Calculated properties

Compound	Space group	System	Theory	Cell volume per atom [Å^3/atom]	experimental value
Hf1 N3 Zr2	P3̄m1	-	SevenNet-0 (machine-learned potential)	12.1	-
Co2 Ir1 Ta1	P4/mmm	-	PBEsol	12.7	-
CsCl-type LaAg	-	-	CHGNet 0.3.0 (machine-learned potential)	28.3	volume = 26.58 Å³/atom (diffraction)
C1 Ta1 V1	P3m1	-	LDA	12.0	-
NaScS2	R-3m	-	PBEsol	19.7	-
TaMo3	Fm-3m	-	PBE	16.4	-
S1 Se1 Zn2	P3m1	(0001) in-plane biaxial strain of +1.6%	Stillinger-Weber (force field)	21.8	-
B1 In1 P2	R3m	-	PET-OMAD-S (machine-learned potential)	17.8	-
boron subphosphide	R3̄m	(0001) in-plane biaxial strain of -1.2%	r²SCAN	8.5	-
L10 TiGa	-	-	PBEsol	15.1	-
La3 Lu1 S4	Pm3̄m	-	PET-OMat-S (machine-learned potential)	24.1	-
C1 Ni2	I4/mcm	-	AM05	8.4	-
Heusler ZrAu₂In	Fm3̄m	-	PET-OMAD-S (machine-learned potential)	18.9	volume = 19.05 Å³/atom (diffraction)
Ag1 Ga2 Ti1	P4/mmm	-	PBEsol	15.6	-
Au1 In1 O2	P6₃/mmc	-	PET-OMAD-S (machine-learned potential)	14.6	-
rock-salt lead(II) sulfide	-	(001) in-plane biaxial strain of +1.2%	PBEsol	26.3	unstrained PbS (Fm-3m): volume = 25.86 Å³/atom (120 K, diffraction)